Simulation summary

Ti₅Cu₃ [Im3̄m] by PET-OMAD-S (machine-learned potential) => polycrystalline longitudinal sound velocity 5.021 km s⁻¹, transverse elastic wave velocity in the polycrystal 2.071 km s⁻¹, elastic-constant Debye temperature TD 286.1 K
AgCuAl₂Te₄ [I4̄2m] by PBEsol => second-order elastic constant C13 45.12 GPa, second-order elastic constant C33 71.53 GPa, second-order elastic constant C44 27.56 GPa, Poisson's ratio (Voigt–Reuss–Hill average) 0.332, polycrystalline longitudinal sound velocity 3.894 km s⁻¹, transverse elastic wave velocity in the polycrystal 1.953 km s⁻¹
Ti₃SeS₅ [P31m] by MACE-MPA-0 (machine-learned potential) (remark: doubtful: it includes the strain energy of another functional's geometry) => TiSe₂–TiS₂ mixing energy (P3̄m1 endmembers as reference) -8.783 meV per atom
AlB2N3 [Cmc21], at 4 GPa by HSE06 => calculated smallest direct gap 6.085 eV
ReRh₂ [Cmcm], (010)-plane biaxial strain: +1% by SevenNet-0 (machine-learned potential) (remark: without LO-TO splitting) => maximum zone-center phonon frequency (no LO-TO splitting) 197 cm⁻¹
Rh2Cu3 [I4/mmm], at 8 GPa by HISS (remark: doubtful: it relaxed to a cell whose proportions differ from the given one's by over 8%) => density of states within about 0.2 eV of the Fermi energy 0.367 states/eV per atom, spin polarization near the Fermi level -32.39 %, maximum local spin moment 1.297 μ_B
Ba2AlNbO6 [Fm-3m], -2.4% uniaxial strain along [111] by DSH => calculated bandgap energy 5.47 eV
TiIr4Al3 [I4/mmm] by PBEsol => bulk elastic modulus 247 GPa
FrRbK₂OI₂ [I4mm] by DSH => calculated smallest direct gap 4.267 eV
cubic perovskite strontium metasilicate, at a pressure of 10 GPa by PBEsol+D3 => average volume per atom 9.3 Å³ per atom [measured: SrSiO3 (C2/c) at ambient pressure: volume = 14.92 Å³/atom (293 K, diffraction)]
CaPd₂Al [Pmmn] by r2SCAN+rVV10 => calculated bandgap energy 0.00 eV
TiIrPdCu [F4̄3m] by HSE12s => average volume per atom 13.9 Å³ per atom
zinc-blende ZnSe [F-43m], +1% biaxial strain in the (110) plane by PBEsol+D3 => calculated smallest direct gap 0.971 eV [measured: unstrained ZnSe (F-43m): band gap = 2.7 eV (bulk)]
V2C [P-31m] by HSE06 => density of states within about 0.2 eV of the Fermi energy 0.317 states/eV per atom, Hill-averaged shear modulus GH 133.9 GPa, VRH Young's modulus 347.2 GPa, second-order elastic constant C11 449.8 GPa, second-order elastic constant C12 208.0 GPa, second-order elastic constant C13 184.3 GPa
MgSn₄Se₅ [C2/m] by HSE06 => Sn-site bond length averaged over the 6 nearest neighbours 3.015 Å
SrCu [R-3m], -1% uniaxial strain along [0001] by HSE06 => lowest zone-center optical phonon frequency (negative if imaginary) 69.31 cm⁻¹
TeP₂O₆F₂ [P3̄], (0001) in-plane biaxial strain of +1%, no out-of-plane cell relaxation by HSE06+D3 => calculated smallest direct gap 5.064 eV, strain energy Es 0.092 meV per atom, direction-averaged in-plane stress σip (positive for tension) 0.643 GPa
WPt₂Co [Cmmm] by r2SCAN => net magnetization 0.61 μ_B/atom
Al₂Si₂AsP [Cm] by PBEsol => hole effective mass mh* harmonically averaged over directions 0.263 m_e, Hill-averaged shear modulus GH 47.21 GPa, VRH Young's modulus 118.9 GPa, frequency of the highest optical mode at Γ in the computed cell 479.6 cm⁻¹, AlSiP–AlSiAs mixing energy (P3m1 endmembers as reference) 1.148 meV per atom, Poisson's ratio (Voigt–Reuss–Hill average) 0.259
Sc₃In₂AlN₆ [P2/m] by PET-OMAD-S (machine-learned potential) => formation enthalpy -1.12 eV atom⁻¹
TiAuGa [F4̄3m], constrained to the HfAuGa lattice by HSE06 => calculated smallest direct gap 1.241 eV
pyrochlore calcium pyrotantalate, ε = -4.5% along [111], all other strain components zero by HSE06 => calculated bandgap energy 3.72 eV
BaIr [R-3m] by PET-OMat-S (machine-learned potential) => average volume per atom 38.9 Å³ per atom
gold monocyanide (AuCN) [R3m] by rVV10 (remark: without LO-TO splitting) => maximum zone-center phonon frequency (no LO-TO splitting) 2173 cm⁻¹ [measured: AuCN (P6mm): highest zone-centre phonon = 2236 cm⁻¹ (powder, infrared spectroscopy)]
RbN3 [R-3m] by HSE06 => average volume per atom 24.0 Å³ per atom
Sn2ZrSe6 [R-3] by HSE06+D3(BJ) => calculated smallest direct gap 1.015 eV
zinc blende calcium monoselenide by PBEsol => mean electronic dielectric constant ε∞ 3.983, n_avg (long-wavelength limit, mean over directions) 1.996, ne − no 0.000 [measured: CaSe (B1, Fm-3m): refractive index = 2.274 (at 589 nm); CaSe (rock-salt, Fm-3m): electronic permittivity = 5.1]
Ti₄BN₃ [R3̄m] by PET-OMAD-S (machine-learned potential) => second-order elastic constant C44 186.1 GPa, Poisson's ratio (Voigt–Reuss–Hill average) 0.255, polycrystalline longitudinal sound velocity 8.982 km s⁻¹, transverse elastic wave velocity in the polycrystal 5.152 km s⁻¹, elastic-constant Debye temperature TD 798.8 K
SrCd₂As₂O₈ [R3̄] by r2SCAN => average volume per atom 12.8 Å³ per atom
Mg₃Cu₃S₄Te₂ [P3m1], at a pressure of 2 GPa by SCAN => density of states within about 0.4 eV of the Fermi energy 0.545 states/eV per atom
cadmium diarsenide (CdAs₂) [I4₁22], at a pressure of 1.5 GPa by PBEsol => average volume per atom 23.9 Å³ per atom
ZnLaScCd [F4̄3m] by HSE06 => calculated bandgap energy 0.00 eV